## CdMg$_2$O$_4$Sn (Pm, monoclinic), pressure: 2 GPa
DFT-LDA results
hole mass (harmonic mean over directions): 0.520 m_e

## ordered Ge$_{0.125}$Si$_{0.875}$ (I$\bar{4}$2m, tetragonal)
GGA-PBEsol results
elastic Debye temperature: 567.4 K

## Bi$_2$ClLuO$_4$ (P4/mmm, tetragonal)
r²SCAN results
volume: 16 Å³ per atom
observed: volume 16.18 Å³/atom (diffraction)

## CdO$_3$Si (C2/m, monoclinic), at the lattice parameters of HgSiO$_3$
HSE06@PBE results
calculated band gap: 3.5 eV
observed: unstrained CdO3Si (P21/c): band gap 5.1 eV (powder, 10 K, synchrotron UV-VUV luminescence excitation edge)

## cubic HfO$_2$ (Fm$\bar{3}$m, cubic)
MACE-MPA-0 (machine-learned potential) results
remark: without LO-TO splitting
top optical phonon: 575 cm⁻¹
observed: HfO2 (P21/c): highest zone-centre phonon 773 cm⁻¹ (Raman scattering)

## ordered FeGe$_{0.5}$Si$_{0.5}$ (P$\bar{6}$m2, hexagonal)
r²SCAN results
remark: doubtful: it includes the strain energy of another functional's geometry
energy of formation: 0.0 eV per atom

## KO$_4$TeV (P6$_3$, hexagonal)
r²SCAN results
largest spin moment on one atom: 1.780 μB

## ordered Hf$_{0.5}$Zr$_{0.5}$O$_2$ (I4$_1$/a, tetragonal)
GGA-PBEsol results
energy of formation: -3.5 eV per atom

## O$_3$Re (P6$_3$22, hexagonal), +3% (0001) biaxial strain
GGA-PBE results
volume: 12 Å³ per atom
observed: unstrained O3Re (Pm-3m): volume 13.02 Å³/atom (diffraction)

## ordered Cd$_{0.5}$Zn$_{0.5}$MoO$_4$ (P2, monoclinic), +1.6% (100) biaxial strain
PBE0@PBE results
calculated smallest direct gap: 4.705 eV

## NbS$_4$Sn (P3m1, trigonal), at the lattice parameters of TiSnS$_4$
PBE+D3(BJ) results
density of states within about 0.2 eV of the Fermi level: 0.395 states/eV per atom

## Ag2PbO2 (C2/c), -3% uniaxial strain along [100], other dimensions held
GGA-PBE results
mean distance to the nearest neighbour: 2.126 Å
shortest distance from Pb to its first shell of neighbours: 2.267 Å
longest distance from Pb to its first shell of neighbours: 2.464 Å

## Co$_5$Ir (Cmmm, orthorhombic), -2% axial strain in the [100] direction
GGA-PBEsol results
lattice constant a: 3.476 Å
lattice constant b: 10.60 Å
lattice constant c: 3.579 Å
density: 12.27 g/cm³
mean distance to the nearest neighbour: 2.441 Å
shortest distance from Co to its first shell of neighbours: 2.409 Å

## BGa$_3$N$_6$Sc$_2$ (Cm, monoclinic)
WC results
remark: doubtful: it includes the strain energy of another functional's geometry
energy of formation: -1.1 eV per atom

## h-BN (P6$_3$/mmc, hexagonal), pressure: 2 GPa
rev-vdW-DF2 results
lattice constant a: 2.505 Å
lattice constant c: 6.268 Å
density: 2.419 g/cm³
mean distance to the nearest neighbour: 1.446 Å
shortest distance from B to its first shell of neighbours: 1.446 Å
longest distance from B to its first shell of neighbours: 1.446 Å
observed: BN (hexagonal (h-BN), P63/mmc) at ambient pressure: a = 2.504, c = 6.661 Å, density 2.18 g/cm³

## ordered CdS$_{0.25}$Se$_{0.25}$Te$_{0.5}$ (Pmm2, orthorhombic)
PET-MAD-S 1.6 (machine-learned potential) results
energy of formation: -0.5 eV per atom